NiAgCuAl (Pmmm, No. 47) was studied in r²SCAN, where its density of states within about 0.2 eV of the Fermi level equals 0.404 states/eV per atom and its mean Fermi velocity equals 6.184 10⁵ m/s.
Within PBEsol+DMFT, TaRu3O8 (R-3, No. 148) is found to have a largest lasting moment of a d shell in the paramagnet of 1.059 μB, a largest instantaneous moment of a d shell of 1.732 μB and a mass enhancement of the quasiparticles of 2.840.
La3Au2 (I4/mmm, No. 139) was studied in SevenNet-l3i5 (machine-learned potential) (remark: doubtful: it relaxed to a cell whose proportions differ from the given one's by over 8%; without LO-TO splitting), where its highest zone-center phonon equals 105 cm⁻¹.
Within r²SCAN, Pd5CuCd4 (P4/mmm, No. 123) (+3% uniaxial strain along [110]) is found to have a density of states within about 0.2 eV of the Fermi level of 0.291 states/eV per atom, an energy relative to the unstrained cell of 4.959 meV/atom and a uniaxial stress, positive in tension of 3.376 GPa.
WV2CrN4 (Cmmm, No. 65) was studied in r²SCAN, where its density equals 8.687 g/cm³, its mean distance to the nearest neighbour equals 2.091 Å, its lattice constant a equals 5.965 Å, its lattice constant b equals 8.515 Å, its lattice constant c equals 2.964 Å and its mean distance from the W site to its 6 nearest neighbours equals 2.147 Å.
Within optPBE-vdW, CTe2 (Ibam) is found to have a volume of 36.9 Å³ per atom.
Within rVV10, ZrVS2Se2 (P-6m2, No. 187) is found to have a volume of 22.0 Å³ per atom.
Within r²SCAN, Ta5Ni (P4/mmm, No. 123) is found to have a density of 15.85 g/cm³, a mean distance to the nearest neighbour of 2.778 Å, a lattice constant a of 3.259 Å, a lattice constant c of 9.503 Å and a mean distance from the Ni site to its 8 nearest neighbours of 2.725 Å.
Experiment gives WSe2 (single layer, P63/mmc) a hole mass of 0.54 m_e (monolayer, film, ARPES). WSe2 (P-6m2) (+1.8% shear strain between [11-20] and [1-100]) was studied in GFN1-xTB (tight binding), where its hole mass (harmonic mean over directions) equals 0.917 m_e, its energy relative to the unstrained cell equals 1.508 meV/atom and its shear stress equals 1.382 GPa.
Ca5In4Al (P4/mmm) was studied in r²SCAN, where its density equals 4.104 g/cm³, its mean distance to the nearest neighbour equals 3.293 Å, its lattice constant a equals 3.812 Å, its lattice constant c equals 19.12 Å and its mean distance from the In site to its first shell of neighbours equals 3.455 Å.
Within r²SCAN, LaY2O4 (Cmcm, No. 63) (on the lattice of LaSc2O4) is found to have an elastic Debye temperature of 499.7 K.
Sr2AuCuP2 (P-6m2, No. 187) was studied in GGA-PBEsol, where its volume equals 21.4 Å³ per atom.
Within r²SCAN, ordered Nb3Al0.5Ga0.5 (P-4m2, No. 115) is found to have a formation energy of -0.24 eV per atom.
Sn3SbO4F3 (R3, No. 146) was studied in SevenNet-l3i5 (machine-learned potential), where its shear modulus (Hill average) equals 9.55 GPa, its Young's modulus (Hill average) equals 22.54 GPa, its elastic constant C11 equals 16.12 GPa, its elastic constant C12 equals 1.30 GPa, its elastic constant C13 equals 3.96 GPa and its elastic constant C33 equals 84.51 GPa.
Within HISS, Bi6GeTe3Se2 (C2/m, No. 12) is found to have a volume of 29.8 Å³ per atom.
Within HSE12, IrNiAg3Ru2 (Cm, No. 8) is found to have a magnetic moment of 0.68 μB per atom.
Within r²SCAN, CdHfO3 (R-3, No. 148) is found to have a formation energy of -2.84 eV per atom.
Measurements on unstrained Ta2B (I4/mcm) find a volume of 13.56 Å³/atom (diffraction). Within PET-OMat-S (machine-learned potential), Ta2B (I4/mcm, No. 140) (-1.5% uniaxial strain along [100]) is found to have a volume of 13.7 Å³ per atom.
Within r²SCAN, Pd5PbAs (P4/mmm, No. 123) (-2.4% biaxial strain in the (001) plane) is found to have a mean in-plane stress, positive in tension of -5.367 GPa.
Within r²SCAN, PbCd2SeTe2 (P3m1, No. 156) (at 2 GPa) is found to have a calculated band gap of 0.74 eV.
Within r²SCAN, MgSiS3 (C2/c, No. 15) is found to have a hole mass (harmonic mean over directions) of 1.127 m_e.
Hf3Co2Ir2Si5 (Pmm2, No. 25) was studied in MACE-MPA-0 (machine-learned potential), where its formation energy equals -0.69 eV per atom.
Within SevenNet-l3i5 (machine-learned potential), NiGeO3 (R32, No. 155) is found to have a bulk modulus of 185 GPa.
Within DFT-LDA, GaAl5P5As (P3m1) (-1.2% biaxial strain in the (0001) plane) is found to have a calculated smallest direct gap of 1.901 eV.